First-principles data

scandium oxyfluoride (ScOF) (space group Pmmn) by HSE06+D3 -> lattice constant a 3.305 Å, lattice constant b 3.919 Å, lattice constant c 5.540 Å, density 3.700 g/cm³, mean distance to the nearest neighbour 2.067 Å
K2NiF4-type barium orthostannate, -1% uniaxial deformation along [110] by HSE06 hybrid DFT -> lattice constant a 4.138 Å, lattice constant c 13.30 Å, density 6.670 g/cm³, mean distance to the nearest neighbour 2.231 Å, shortest distance from Sn to its first shell of neighbours 2.066 Å, longest distance from Sn to its first shell of neighbours 2.069 Å; vs experimental value: Ba2SnO4 (I4/mmm): density 6.4 g/cm³ (nanostructure, experimental, nanocrystalline powder, hydrostatic in toluene); unstrained Ba2SnO4 (I4/mmm): a = 4.13, c = 13.27 Å (diffraction)
MgCd2Y3Au2Ag (space group Amm2), Amm2 atomic arrangement with 67% mixed pairs by r2SCAN meta-GGA -> lattice constant a 3.977 Å, lattice constant b 13.39 Å, lattice constant c 7.655 Å, density 8.290 g/cm³, mean distance to the nearest neighbour 2.879 Å
Sc4S3 (space group Cmmm), -3% biaxial strain parallel to (001) by r2SCAN meta-GGA -> lattice constant a 7.023 Å, lattice constant b 9.908 Å, lattice constant c 3.727 Å, density 3.535 g/cm³, mean distance to the nearest neighbour 2.494 Å, shortest distance from S to its first shell of neighbours 2.477 Å